First-principles data

DFT (PBE) run on Ge₂Bi₂Te₅ (space group Cm) (remark: doubtful: it includes the strain energy of another functional's geometry) finished: E_form = -0.1 eV atom⁻¹; vs expt.: Ge2Bi2Te5 (P-3m1): formation enthalpy -210 kJ/mol (powder, 298 K, EMF of concentration cells)
PET-OMAD-S (machine-learned potential) run on Ni2GeSi (space group Pmn21), -1% uniaxial strain along [100] finished: mean atomic volume = 12 Å³ per atom